Computed values

[PBEsol+SOC] LuLaTe6, point defect Se_{Te} (next to 1 La and 4 Lu) in a sheet, under +2.4% of biaxial strain in its plane, 16.7% Se (remark: doubtful): electronic DOS in a window of about ±0.4 eV centered on the Fermi energy = 0.301 states/eV per atom
[PBEsol] tetragonal SrSnP (P4/nmm, No. 129), (110) slab, 9.2 Å film: electron work function = 3.53 eV
[HSE06] AlIn2GaSe4, 2D sheet (remark: doubtful: it includes the strain energy of another functional's geometry): ΔE_mix vs. isostructural 2D In3GaSe4 and 2D Al3GaSe4 = -4.367 meV/atom
[PBE] orthorhombic TaVN2 (Imm2, No. 44), (100) slab, 5.8 Å film: electron work function = 4.22 eV
[LDA] monoclinic NaLiTaNbO6 (C2, No. 5), neutral point defect V_{O} (site 2 of 3), 30-atom cell, from the pure elements (remark: doubtful: it includes the strain energy of another functional's geometry): formation enthalpy = 6.38 eV
[MS2] cubic BaPtP (P213, No. 198): electronic DOS in a window of about ±0.4 eV centered on the Fermi energy = 0.397 states/eV per atom
[MS2] Mn2Al5 (P4/mbm), Zn substituting for Mn, 25% Zn: electronic DOS in a window of about ±0.4 eV centered on the Fermi energy = 0.397 states/eV per atom, spin polarization ratio near the Fermi energy = -16.19 %, cell spin magnetic moment = 5.825 μB, largest atomic spin magnetic moment = 2.380 μB
[r2SCAN] C14 ZrMn2 (P63/mmc, No. 194) (remark: doubtful: it includes the strain energy of another functional's geometry): ΔHf = 0.03 eV atom⁻¹; vs lab value: formation enthalpy -74.1 kJ/mol (powder, high-temperature direct synthesis calorimetry)
[BLYP] monoclinic K2TaNbO6 (Pm, No. 6), neutral point defect V_{O} (site 5 of 5), 30-atom cell, from the pure elements (remark: doubtful: it includes the strain energy of another functional's geometry): formation enthalpy = 5.25 eV
[PBE] tetragonal HfZrGeSiO8 (I-4, No. 82): effective mass of electrons = 1.62 mₑ
[PET-MAD-S 1.6+D3(BJ) (machine-learned potential)] cubic CsKAgSbCl6 (F-43m, No. 216) (remark: doubtful: the cell and its end members may not have kept one structure): ΔH_mix relative to Cs2AgSbCl6 (Fm-3m) and K2AgSbCl6 (Fm-3m) = 1.193 meV/atom
[MS2] Ga8Te3SeS4, 2D sheet (remark: doubtful: it includes the strain energy of another functional's geometry): ΔE_mix vs. isostructural 2D Ga2SeS and 2D Ga2TeS = 1.026 meV/atom
[PBEsol] Mo4W2C3Si3 (P321): V/N = 12.3 A^3/atom
[r2SCAN] CdSnAs2 (R-3m), (11-20) surface, 6.0 Å film: mean NN distance = 2.688 Å, slab thickness between the outermost nuclei = 4.052 Å, smallest interatomic separation = 2.662 Å
[PBE0@PBE] monoclinic Al2Ge2O7 (C2/c, No. 15), (001) slab, 9.1 Å film: electron affinity = 3.61 eV
[SCAN] C54 TiGe2, point defect Hf_{Ti}, 12.5% Hf: electronic DOS in a window of about ±0.4 eV centered on the Fermi energy = 0.364 states/eV per atom